Calculated properties

| Formula | Space group | System | experimental value | Theory | Remark | Result |
|---|---|---|---|---|---|---|
| MoP2 | Cmc21 | In substituting for Mo, 1 in 12 | - | optB88-vdW | doubtful: it includes the strain energy of another functional's geometry | substitution energy 4.28 eV |
| BaPZn | - | (010)-oriented film, roughly 12 angstroms thick, using the ordered phase's crystallographic axes, outermost zinc atoms replaced by mercury | - | PBEsol | - | electron affinity χ 3.16 eV |
| BiHInRb | R3m, #160 | germanium incorporated on the bismuth sublattice, 1 out of 8 | - | LDA | doubtful: it includes the strain energy of another functional's geometry | substitution energy 0.84 eV |
| Ta2Mo5 | R-3m | (10-11) surface, 3.8 Å film | - | HSE06 | - | theoretical bandgap 0.00 eV |
| Ge5La8Si | I-4, #82 | neutral nitrogen interstitial, supercell size: 28 atoms | - | r²SCAN | - | largest host-atom relaxation distance 0.528 Å |
| Ba2PtSi | R3m | (11-20) surface, 4.3 Å film | - | HSE06 | - | WF 2.49 eV |
| In3Te8Y3Zr | R-3m, #166 | hafnium incorporated on the yttrium sublattice, 1 out of 6 | - | PBEsol | doubtful | net spin magnetization integrated over the cell 0.110 Bohr magnetons; largest atomic spin magnetic moment 0.044 Bohr magnetons |
| CrFe2V | F-43m, #216 | - | - | PBEsol | - | net magnetization 0.74 μB/atom |
| KNaSe2Zn | - | (001)-oriented film, roughly 8 angstroms thick, using the ordered phase's crystallographic axes, outermost selenium atoms replaced by sulfur | - | PBEsol | - | electron affinity χ 2.54 eV |
| BiF6Rb3 | R3, #146 | neutral fluorine-site vacancy (site 2 of 2), supercell size: 30 atoms | - | DSH | - | theoretical energy of the lowest unoccupied state relative to the highest occupied state 4.342 eV; net spin magnetization integrated over the cell 1 Bohr magnetons; largest atomic spin magnetic moment 0.176 Bohr magnetons |
| Bi2Se2Te | R3m, #160 | two-dimensional crystal, thickness 1 layer | bulk Bi2Se2Te (alloy, R-3m): band gap 0.25 eV (ARPES at 10-80 K) | r2SCAN+rVV10 | - | theoretical bandgap 1.19 eV |
| BrIK2O6 | R3m, #160 | - | - | PBEsol | doubtful: the cell and its end members may not have kept one structure | mixing energy relative to KO3Br and KO3I in the R3m structure 12.84 meV atom⁻¹ |
| GeHfO4 | C2/c, #15 | neutral germanium-on-hafnium antisite, 24-atom cell, chemical potentials of the pure elements | - | optB86b-vdW | doubtful: it includes the strain energy of another functional's geometry | energy of formation 8.06 eV |
| CuGa2Zr6 | P31m, #157 | tin incorporated on the gallium sublattice, 1 out of 12 | - | r²SCAN | - | unit-cell parameter a 7.814 Å; length of lattice vector c 3.463 Å; average of the 9 shortest interatomic distances from the doping site 3.008 Å; change in average atomic volume 0.692 % |
| NbO5Ta | C2, #5 | - | - | PBEsol | - | theoretical largest energy gap near the Fermi level 2.829 eV; theoretical energy of the lowest unoccupied state relative to the highest occupied state 2.829 eV |
| Sr2FeO3F | I4mm | neutral O vacancy (next to 1 Fe), 28-atom cell | - | PBEsol | doubtful: the moment doesn't fit the electron count, so bands are partly filled on this k-mesh | net spin magnetization integrated over the cell 1.111 Bohr magnetons; largest atomic spin magnetic moment 3.157 Bohr magnetons |
| V5P3N | P63/mcm | neutral O interstitial, 36-atom cell, from the pure elements | - | PBEsol | - | energy of formation 2.27 eV |
| La2MgO6Sn | R-3, #148 | hafnium incorporated on the lanthanum sublattice, 1 out of 6 | - | PBEsol | - | theoretical largest energy gap near the Fermi level 1.962 eV; theoretical energy of the lowest unoccupied state relative to the highest occupied state 0.046 eV |
| AsScTe | P4/nmm, #129 | germanium incorporated on the arsenic sublattice, 1 out of 8 | - | LDA | doubtful | substitution energy 0.41 eV |
| Pd3Sn | I4/mmm | neutral H interstitial, 32-atom cell, Pd-rich | - | PET-OMAD-S (machine-learned potential) | - | energy of formation 0.22 eV |
| Hf3Si2(101) | P4/mbm, #127 | 9.6 Å thick layer | - | r²SCAN | - | WF 3.70 eV |
| Cu2Ag3PdSn2 | Pm | - | - | r²SCAN | - | density ρ 9.835 g/cm³; nearest-neighbor distance averaged over all atoms 2.780 Å; mean Cu–neighbor distance (12 nearest neighbors) 2.859 Å; mean Pd–neighbor distance (12 nearest neighbors) 2.879 Å |
| In5SnSb2AsTe | P1 | - | - | r²SCAN | - | density ρ 5.510 g/cm³; nearest-neighbor distance averaged over all atoms 2.750 Å; unit-cell parameter a 6.503 Å; lattice parameter b 7.952 Å; length of lattice vector c 7.954 Å; mean Sb–neighbor distance (4 nearest neighbors) 2.842 Å |
| Rb2SnZn2Te4 | P-1 | neutral Zn vacancy, 27-atom cell | - | r²SCAN | - | theoretical largest energy gap near the Fermi level 1.048 eV; theoretical energy of the lowest unoccupied state relative to the highest occupied state 0.000 eV |